Computed values

At the r²SCAN level, AgLaTa₂O₇ [P4/mmm] shows a calculated lowest direct band-gap energy E_dir of 2.240 eV. According to HSE06@PBE, Mg₆CdZnSe₈ [Cmmm] (+1% biaxial strain in the (100) plane) has a calculated lowest direct band-gap energy E_dir of 1.006 eV. According to optB88-vdW, rutile SnO2 [P42/mnm] has a calculated lowest direct band-gap energy E_dir of 0.652 eV. In experiments on it, the band gap is 3.5 eV (approximate). According to HSE06@PBE, monoclinic aluminum orthoniobate (-0.5% uniaxial strain along [100]) has a calculated lowest direct band-gap energy E_dir of 5.847 eV. At the HSEsol level, a two-dimensional crystal of Sc₂Se₂Te (+1.2% biaxial strain in its plane) shows a calculated lowest direct band-gap energy E_dir of 2.341 eV. According to HSE06@PBE, Mg2ZnO3 [P-3m1] (+0.75% biaxial strain in the (0001) plane) has a calculated lowest direct band-gap energy E_dir of 5.023 eV. According to LAK, Sc₂GaN₃ [P3̄m1] (+2.4% biaxial strain in the (0001) plane) has a calculated lowest direct band-gap energy E_dir of 2.650 eV. At the GGA-PBE level, HfZr2GeO8 [P2/m] shows a calculated lowest direct band-gap energy E_dir of 2.195 eV. At the revPBE level, NaCl-type silver monochloride shows a calculated lowest direct band-gap energy E_dir of 3.235 eV. Experiment gives it a smallest direct gap of 5.15 eV (single crystal, direct transition at zone centre). According to HSE06@PBE, elpasolite cesium lithium lanthanum chloride (remark: doubtful: the result may have an error that comes from the set-up or the analysis) has a calculated lowest direct band-gap energy E_dir of 8.268 eV. According to HSE06@PBE, a sheet of Zr2Sn2TeS3Se4 has a calculated lowest direct band-gap energy E_dir of 0.655 eV. At the GGA-PBEsol level, K₂Ag₂SeTe [P4mm] (+0.8% uniaxial strain along [001]) shows a calculated lowest direct band-gap energy E_dir of 0.481 eV. At the LDA level, GaAl2B2N5 [R3m] shows a calculated lowest direct band-gap energy E_dir of 3.481 eV. According to PBEsol+D3(BJ), MgZnCd₂O₄ [Cmc2₁] has a calculated lowest direct band-gap energy E_dir of 0.587 eV. According to HSE06@PBE, indium oxide fluoride [Fddd] has a calculated lowest direct band-gap energy E_dir of 2.856 eV. According to PBEsol0, ordered Sn₀.₅Ge₀.₅S [Pmn2₁] (+5.4% shear strain between [001] and [100]) has a calculated lowest direct band-gap energy E_dir of 2.188 eV. At the HSE level, Zr₂PbSiO₈ [I4̄] shows a calculated lowest direct band-gap energy E_dir of 3.573 eV. According to GGA-PBEsol, zinc monoxide has a calculated lowest direct band-gap energy E_dir of 0.681 eV. Experimentally, it has a band gap of 3.35 eV (wurtzite, 300 K, direct). At the GW (G0W0@LDA) level, aluminum orthotantalate [Cmmm] shows a calculated lowest direct band-gap energy E_dir of 3.759 eV. According to GW (G0W0@PBE), LaYAl₂O₆ [Imm2] has a calculated lowest direct band-gap energy E_dir of 6.078 eV. At the LDA level, Y₃GeN₃O₂ [Fmm2] (+1.5% biaxial strain in the (001) plane, other dimensions held) shows a calculated lowest direct band-gap energy E_dir of 2.344 eV. According to HSE06@PBE, Li₂TaNbO₆ [R3̄] (+2% biaxial strain in the (10-10) plane, other dimensions held) has a calculated lowest direct band-gap energy E_dir of 4.734 eV. According to GGA-PBE, HfTi₂ZrO₈ [Pmm2] has a calculated lowest direct band-gap energy E_dir of 2.245 eV. At the HSE06@PBE level, lithium niobite [P6₃/mmc] (+1% biaxial strain in the (0001) plane) shows a calculated lowest direct band-gap energy E_dir of 2.309 eV. At the PBE0@PBE level, Ga₂B₃N₃P₂ [Cm] (at 15 GPa) shows a calculated lowest direct band-gap energy E_dir of 3.387 eV. At the HSE06@PBE level, tetragonal perovskite potassium metaniobate (+0.75% biaxial strain in the (001) plane) shows a calculated lowest direct band-gap energy E_dir of 4.200 eV. At the LDA level, 2H-SnS2 [P-3m1] (+1.8% shear strain between [1-100] and [0001]) shows a calculated lowest direct band-gap energy E_dir of 1.600 eV. In experiments on unstrained SnS2 (CdI2 type (C6), P-3m1), the smallest direct gap is 2.88 eV (direct transition, optical absorption). At the GGA-PBEsol level, BaSrHfZrO₆ [R3̄m] (-2% uniaxial strain along [1-100]) shows a calculated lowest direct band-gap energy E_dir of 3.222 eV. At the GGA-PBEsol level, NbNO₅ [P4/nmm] (remark: doubtful) shows a calculated lowest direct band-gap energy E_dir of 2.512 eV. At the optB88-vdW level, stannous selenide [Cmcm] (-1% uniaxial strain along [100]) shows a calculated lowest direct band-gap energy E_dir of 0.487 eV. As measured, unstrained SnSe (orthorhombic layered Pmcn, Pnma) has a smallest direct gap of 1.05 eV (300 K, polarised white-light reflection/transmission). At the GGA-PBEsol level, HfTiO4 [C2/m] (-1.5% uniaxial strain along [010]) shows a calculated lowest direct band-gap energy E_dir of 3.087 eV. At the GGA-PBE level, Cs₂CdPbBr₆ [Fm3̄m] (+2% biaxial strain in the (001) plane, other dimensions held) shows a calculated lowest direct band-gap energy E_dir of 2.544 eV.